Computed values

compound & space group & case & functional & remark & result & measured \\
\hline
hcp Hf & - & - & WC+SOC & - & mean density of states in a window of roughly ±0.2 eV centred on E$_{F}$ 0.866 states/eV per atom & - \\
tetragonal Mg$_{3}$WAu$_{12}$ & P4/mmm & - & EAM (force field) & without LO-TO splitting & top zone-centre optical mode 305 1/cm & - \\
hexagonal AsSb & P6$_{3}$mc & - & HSE06+D3(BJ) & - & mean density of states in a window of roughly ±0.2 eV centred on E$_{F}$ 0.316 states/eV per atom; avg. Fermi velocity v$_{F}$ 4.395 10⁵ m/s & - \\
rhombohedral AlB$_{3}$As$_{4}$ & R3m & +3% [1$\bar{1}$00] uniaxial strain & PBEsol & - & volume 16.0 Å³/atom & - \\
Ta2V3W & R-3m & +2% biaxial strain in the (11-20) plane & PET-OMAD-S (machine-learned potential) & - & E$_{strain}$ 9.399 meV per atom; direction-averaged in-plane stress σ$_{ip}$ (positive for tension) 4.871 GPa & - \\
rhombohedral HfSn$_{3}$S$_{7}$Se & R3m & - & HSE06 & - & unit-cell edge length a 7.446 Å; unit cell dimension c 17.95 Å; crystal density 4.844 g/cm³; average nearest-neighbor distance 2.571 Å; shortest bond length from S to its first coordination sphere 2.559 Å; largest S–ligand distance in the first coordination shell 2.579 Å & - \\
trigonal Mg$_{3}$Zn$_{3}$S$_{2}$Se$_{4}$ & P3m1 & at p = 2 GPa & r2SCAN & - & electron band mass 0.19 m_e & - \\
Nb2MoReSe8 & P3m1 & on the lattice of Nb2MoReS8 & r2SCAN & - & computed bandgap 0.00 eV & - \\
1T-TiSe$_{2}$ & - & - & r²SCAN+D3(BJ) & - & volume 21.8 Å³/atom & volume = 21.60 Å³/atom (diffraction) \\
cubic YGaCl$_{6}$ & Fm$\bar{3}$m & - & HSE06+BSE & - & lowest direct exciton binding energy 0.992 eV; refractive index at 589 nm including excitonic effects 1.940 & - \\
monoclinic K$_{4}$CdZnSn$_{2}$ & C2/m & ordering with C2/m symmetry, 33% of pairs unlike & PBE0 & - & computed bandgap 1.01 eV & - \\
tetragonal VNi$_{5}$As & P4/mmm & - & LDA & - & E$_{f}$ -0.21 eV/atom & - \\
HfTa & Pm-3m & - & HSE06 & without LO-TO splitting & top zone-centre optical mode 133 1/cm & - \\
tetragonal NaCu$_{2}$VS$_{4}$ & P$\bar{4}$2m & +1.2% [110] uniaxial strain & r2SCAN & doubtful & direction-averaged hole mass m$_{h}$ (harmonic mean) 0.835 m_e & - \\
MnNi2 & P21/m & -1.5% uniaxial strain along [100] & PBEsol & - & mean density of states in a window of roughly ±0.4 eV centred on E$_{F}$ 1.283 states/eV per atom; maximum site-projected spin moment 2.679 Bohr magnetons; E$_{strain}$ 2.038 meV per atom; σ$_{uniaxial}$ (tensile > 0) -3.931 GPa & - \\
Rb2PdF3I & Amm2 & - & r2SCAN & - & E$_{f}$ -2.10 eV/atom & - \\
tetragonal TaNbSn$_{4}$ & I422 & ε$_{biax}$ = +4.5% in the (110) plane, all other strains zero & HSE12s & - & mean density of states in a window of roughly ±0.2 eV centred on E$_{F}$ 0.490 states/eV per atom; E$_{strain}$ 65.38 meV per atom; direction-averaged in-plane stress σ$_{ip}$ (positive for tension) 9.168 GPa & - \\
HgBe3S3Se & Pmm2 & - & r2SCAN & - & computed bandgap 2.20 eV & - \\
tetragonal BaCu$_{2}$SnGe & I4mm & - & r2SCAN & - & computed bandgap 0.00 eV & - \\
monoclinic SnZrV$_{2}$Se$_{8}$ & P2/m & at p = 1 GPa & r²SCAN+D3(BJ) & - & volume 22.6 Å³/atom & - \\
Cs4Rb4ZnHgBi4 & C2/m & at 1 GPa & r2SCAN & - & electron band mass 0.26 m_e & - \\
CdI2-type ZrTe$_{2}$ & - & +1% [11$\bar{2}$0] uniaxial strain & r²SCAN+D3(BJ) & - & average strain perpendicular to the loading direction -0.234 % & - \\
orthorhombic KCaNb$_{2}$O$_{6}$ & Cmmm & - & r2SCAN & - & unit-cell edge length a 7.916 Å; b 8.006 Å; unit cell dimension c 3.998 Å; crystal density 4.731 g/cm³; average nearest-neighbor distance 2.132 Å; shortest bond length from Ca to its first coordination sphere 2.611 Å & - \\
trigonal SnW$_{3}$Se$_{5}$Te$_{3}$ & P3m1 & - & r²SCAN+rVV10 & - & mean density of states in a window of roughly ±0.4 eV centred on E$_{F}$ 0.394 states/eV per atom & - \\
trigonal SiGeO$_{4}$ & P$\bar{3}$m1 & - & LDA & - & volume 10.1 Å³/atom & - \\
triclinic C$_{22}$H$_{24}$Se$_{4}$ & P$\bar{1}$ & - & r²SCAN+D3(BJ) & - & E$_{f}$ -0.04 eV/atom & - \\
monoclinic Sc$_{6}$YInAl$_{4}$N$_{12}$ & Cm & - & r2SCAN & doubtful: two programs disagree under PBEsol & electron band mass 1.12 m_e & - \\
rhombohedral CrWF$_{6}$ & R$\bar{3}$ & - & PET-OMat-S (machine-learned potential) & without LO-TO splitting & top zone-centre optical mode 572 1/cm & - \\
monoclinic CoRuCu$_{10}$ & Cm & Imm2 configuration & PBEsol & - & magnetization M 0.12 μ_B/atom & - \\
Ba3FeSn2O9 & P-3m1 & -1.6% uniaxial strain along [11-20] & HSE06 & - & magnetization M 0.27 μ_B/atom & - \\
monoclinic SrCaSnPbTe$_{4}$ & P2/m & +2% [010] uniaxial strain & MVS & - & computed bandgap 1.85 eV & - \\
monoclinic Hg$_{2}$PbBi$_{5}$ & Cm & - & r2SCAN & - & mean density of states in a window of roughly ±0.2 eV centred on E$_{F}$ 0.465 states/eV per atom & - \\